Calculated properties

At the hybrid DFT (HSE06) level, BaRh2S6 [P-31m] shows an electronic density of states near the Fermi level (within about 0.2 eV) of 0.314 states/eV per atom.

At the PBEsol+U level, NiO [R-3m] (+0.75% uniaxial strain along [1-100]) shows an average volume per atom of 8.7 Å³/atom. In experiments on unstrained NiO (Fm-3m), the volume is 9.11 Å³/atom (diffraction).

According to hybrid DFT (HSE06), CaMn2O5 [Pmmn] (ε = +3% along [001], all other strain components zero) has a magnetization M of 0.00 μB/atom.

According to DFT (r2SCAN), a two-dimensional (2D) nanosheet of As2Se3 (in-plane strain: -1.2%, biaxial) has an average nearest-neighbour interatomic distance of 2.461 Å, a thickness between the outermost atoms of 6.060 Å, a shortest Se nearest-neighbour distance of 2.411 Å and a first-shell Se bond distance (max.) of 2.919 Å.